Calculated properties

PET-OMAD-S (machine-learned potential) gives Ga5Al3Bi8 (R3m) a compression modulus of 40 GPa. rMS-RPBEl predicts that NaSrTiBiO6 (F-43m) has an atomic volume of 13.4 A^3/atom. r²SCAN-L predicts that Ga₂Ru₃V₃ (R3m) (remark: doubtful: it includes the strain energy of another functional's geometry) has an E_form of -0.38 eV/atom. vdW-DF3-opt2 gives AgPd₂PtMg₄ (R3̄m) an E_form of -0.64 eV/atom. HSEsol gives TaNbPd4 (Cmmm) (+2% biaxial strain in the (001) plane, other dimensions held) a calculated E_g of 0.00 eV. DFT (r2SCAN) predicts that V3Cr4Si (Pmmm) has a density of 6.733 g/cm³, a nearest-neighbor distance averaged over all atoms of 2.472 Å, a cell length a of 2.944 Å, a unit-cell parameter b of 4.010 Å, a c-axis length of 8.125 Å and a Cr-site bond distance averaged over the first neighbor shell of 2.560 Å. hybrid DFT (HSE06) gives PdWS2Se2 (P-3m1) an electronic density of states near the Fermi level (within about 0.2 eV) of 0.193 states/eV per atom. PBEsol+SOC predicts that BiDyBa₂O₆ (Fm3̄m) (at 4 GPa) has a calculated E_g of 0.00 eV. Experimentally, VPt3 (Pm-3m) at ambient pressure has a volume of 14.49 Å³/atom (diffraction). DFT (PBEsol) predicts that VPt3 (Pm-3m) (at 6 GPa) has an atomic volume of 14.2 A^3/atom. PET-OMAD-S (machine-learned potential) gives Al₂B₂P₃N (P3m1) (remark: without LO-TO splitting) a top zone-centre optical mode of 729 cm⁻¹. WC predicts that Mg5Zn (Amm2) has an electronic density of states near the Fermi level (within about 0.2 eV) of 0.347 states/eV per atom. r²SCAN+D3(BJ) predicts that Al6Si5 (R-3c) has a m_e* of 0.25 mₑ. DFT (r2SCAN) gives HgSnSTe (R3m) an electronic density of states near the Fermi level (within about 0.2 eV) of 0.248 states/eV per atom. DFT (PBEsol) gives InPt₂U (I4/mmm) (+1% biaxial strain in the (001) plane) a perpendicular strain ε_⊥ along the (001) normal of -1.238 %. vdW-DF-C09 gives Ag₃ZnLaSi₂ (Amm2) (remark: doubtful: the k-mesh, or the interpolation on it, may be too coarse) an electronic density of states near the Fermi level (within about 0.2 eV) of 0.326 states/eV per atom. HSE06+D3(BJ) predicts that Hf2Sn3Te10 (P-3m1) (+1% biaxial strain in the (0001) plane) has a calculated E_g of 0.00 eV. DFT (PBEsol) gives Rh₃ScZr₂ (Immm) an atomic volume of 17.2 A^3/atom. DFT (r2SCAN) gives PtCo₂ (C2/m) (spins ferromagnetic) a net spin moment of 1.42 Bohr magnetons per atom. DFT (r2SCAN) gives PtMn7 (P-6m2) an electronic density of states near the Fermi level (within about 0.2 eV) of 1.173 states/eV per atom. r²SCAN+rVV10 gives Tl2Te5 (C2/m) an electronic density of states near the Fermi level (within about 0.2 eV) of 0.056 states/eV per atom. GW (G₀W₀@r²SCAN) predicts that PtNi₃Ti₃Sb₄ (Cm) has a calculated minimum direct band gap of 1.169 eV. DFT (r2SCAN) gives Cu₃Ni₂Zr (P6/mmm) a density of 8.429 g/cm³, a nearest-neighbor distance averaged over all atoms of 2.455 Å, a cell length a of 4.740 Å, a c-axis length of 4.043 Å and an average of the 8 shortest interatomic distances from the Cu site of 2.405 Å. DFT (LDA) gives TaBiS₄ (P2/m) an E_form of -0.74 eV/atom. DFT (r2SCAN) predicts that Al₃CuCoPdHf₃ (P6̄) has an electronic density of states near the Fermi level (within about 0.2 eV) of 0.340 states/eV per atom. DFT (r2SCAN) predicts that InCu₆Au (P6̄m2) has an atomic volume of 13.4 A^3/atom. r²SCAN-L gives PtTiS₄ (I4₁md) (remark: doubtful: it includes the strain energy of another functional's geometry) an E_form of -0.71 eV/atom. Experimentally, unstrained Co2MnSi (Fm-3m) has a saturation moment per atom of 1.27 μB. hybrid DFT (HSE06) gives Heusler Co₂MnSi (+2.4% biaxial strain in the (001) plane) a net spin moment of 1.27 Bohr magnetons per atom. PBEsol+D3(BJ) gives NaAs₃O₄I₂ (Amm2) a hole conductivity effective mass (directional harmonic mean) of 0.552 mₑ. HSE06+D3 gives C₄H₁₁NO₂Se (Pmn2₁) an atomic volume of 9.0 A^3/atom. SevenNet-l3i5 (machine-learned potential) predicts that ordered In₀.₂₅Al₀.₅Ga₀.₂₅Sb₀.₇₅As₀.₂₅ (Pm) (+2% biaxial strain in the (001) plane) has a strain energy of 5.404 meV per atom and a mean in-plane stress σ_∥ (positive = tensile) of 1.423 GPa. mBEEF gives SnGaPt₂Mg₄ (P6̄m2) an electronic density of states near the Fermi level (within about 0.2 eV) of 0.176 states/eV per atom. hybrid DFT (HSE06) gives ordered Ga₀.₅Al₀.₅Se (I4/mcm) a calculated E_g of 0.61 eV.